When MnAl2O4 spinel (Fd-3m) is calculated with BEEF-vdW, the modulus of elasticity in shear (isotropic) is 76.2 GPa, the isotropic Young's modulus is 200 GPa, the ν (polycrystalline) is 0.311, the elastic stiffness coefficient c11 is 247 GPa, the elastic stiffness coefficient c12 is 141 GPa and the elastic stiffness coefficient c13 is 141 GPa. Experimentally, MnAl2O4 (Fd-3m) has a shear modulus of 88.7 GPa (single crystal, Brillouin scattering), a C11 of 271.3 GPa (single crystal, Brillouin scattering) and a C12 of 164.8 GPa (single crystal, Brillouin scattering).

We ran r²SCAN+D4 on rhombohedral KIO3 (R3m) and found that its lattice constant a is 6.218 Å and its length of lattice vector c is 7.849 Å.

We ran PBE+D3 on Ti3AlC2 (P63/mmc) and found that its bulk elastic modulus is 171 GPa. As measured, it has a bulk modulus of 165 GPa (sound velocities).

We ran r²SCAN+rVV10, corrected for spin-orbit coupling on BiAgP₂S₆ (P1̄, triclinic) and found that its calculated E_g is 1.04 eV. Experiment gives it a band gap of 1.7 eV (powder, 295 K, diffuse reflectance).